Simulation summary

Pt6CdZnAlSi8 (#156); a learned potential, on a structure that the potential relaxed and DFT didn't; volume after relaxation with a machine-learning interatomic potential instead of DFT 16.33 Å3/atom; formation energy from a machine-learning potential on its own relaxed structure without DFT relaxation -0.450 eV per atom; MLIP energy above competing phases (MLIP-relaxed structure, no DFT relaxation) 78 meV/atom
KTaN2 (#122); hybrid DFT (HSE06); computed band gap 3.68 eV [expt.: KTaN2 (Pbca): band gap = 2.5 eV (powder, diffuse reflectance)]
TaMo5N9 (Cm), (113) surface; DFT (r2SCAN); surface energy 2.21 J/m^2
Cu2Au5In (#139); DFT (r2SCAN); formation enthalpy -0.06 eV per atom
C12As4N12IF31 (P1); HSE06+D3; formation enthalpy -1.24 eV per atom
TlScSe2 (#166); hybrid DFT (HSE06); computed band gap 1.03 eV
MgWO4·H2O (#15); hybrid DFT (HSE06); computed minimum direct band gap 6.48 eV; bandgap calculated with spin–orbit coupling (SOC) 6.46 eV
BaSi2O5 (Pnma); DFT (r2SCAN); formation enthalpy -3.17 eV per atom [expt.: formation enthalpy = -2553 kJ/mol (298 K, calorimetry)]
Na2BiSbO6 (#146), (0001) surface plane; DFT (r2SCAN); E_ads(H) on an anion -0.20 eV
K3PtO4 (#139); DFT (r2SCAN); compression modulus 41 GPa
Na11La3H8O6 (Cmmm); hybrid DFT (HSE06); computed band gap 4.41 eV
K2Bi2Ti3O10 (#41), (010) surface plane, against: CdTe; HSE06, as a correction to r2SCAN+rVV10; HSE06 depth of the valence band maximum below the vacuum level 4.52 eV; HSE06 electron affinity 0.40 eV
Na2Si(PO4)2 (#147), compare: mixture; DFT (PBEsol); Eg (PBEsol) 5.11 eV
GeTe (#62), H(i); the study of a defect (r2SCAN+rVV10, against HSE06's band edges); defect formation energy at mid-gap under the most favorable growth conditions 1.22 eV
PtZnSn (#216); DFT (r2SCAN); shear modulus μ 26 GPa; Young's modulus E 72 GPa
VNi2Be (#194), (10-16) surface plane, NM calculation; DFT (PBEsol); surface energy 2.83 J/m^2